compound, symmetry, system, method, remark, result, experiment
Ag₂Zr, #139, -, optB88-vdW, -, V/N 19.4 Å³/atom, -
AlB2-type MnB2, P6/mmm, -, HSE06, -, V/N 8.3 Å³/atom, volume = 7.92 Å³/atom (diffraction)
ZnBeS₂, #160, (0001) in-plane biaxial strain of +0.8%, r2SCAN, -, theoretical bandgap energy 3.39 eV, -
Al₃InP₂Sb₂, #160, (0001) in-plane biaxial strain of +1%, HSE06, without LO-TO splitting, highest Γ-point phonon frequency 435 1/cm, -
MoMgSrBaO₆, #216, at p = 5 GPa, r2SCAN, -, static ε_r 23.4, -
GeSe₂O₈, #12, -, r2SCAN+D3(BJ), -, electron effective mass m* 0.56 m0, -
BaB2SiS6, P1, -, MACE-MPA-0 (machine-learned potential), -, E_f -0.87 eV/atom, -
PdCo₃GeSi₃, #146, -, PET-OMat-S (machine-learned potential), -, V/N 12.1 Å³/atom, -
Al₂Zr₅, #12, at p = 6 GPa, PBEsol, without LO-TO splitting, highest Γ-point phonon frequency 307 1/cm, -
In₂AsN, #123, -, r2SCAN+SOC, -, mean density of states in a window of roughly ±0.2 eV centred on E_F 0.429 states/eV per atom; average electron speed at the Fermi level 5.004 10⁵ m/s, -
HfW2VC4, P4/mmm, -, TM, -, V/N 10.4 Å³/atom, -
Ti3Ir2Ge3, P-62m, -, PET-OMAD-S (machine-learned potential), -, V/N 15.4 Å³/atom, -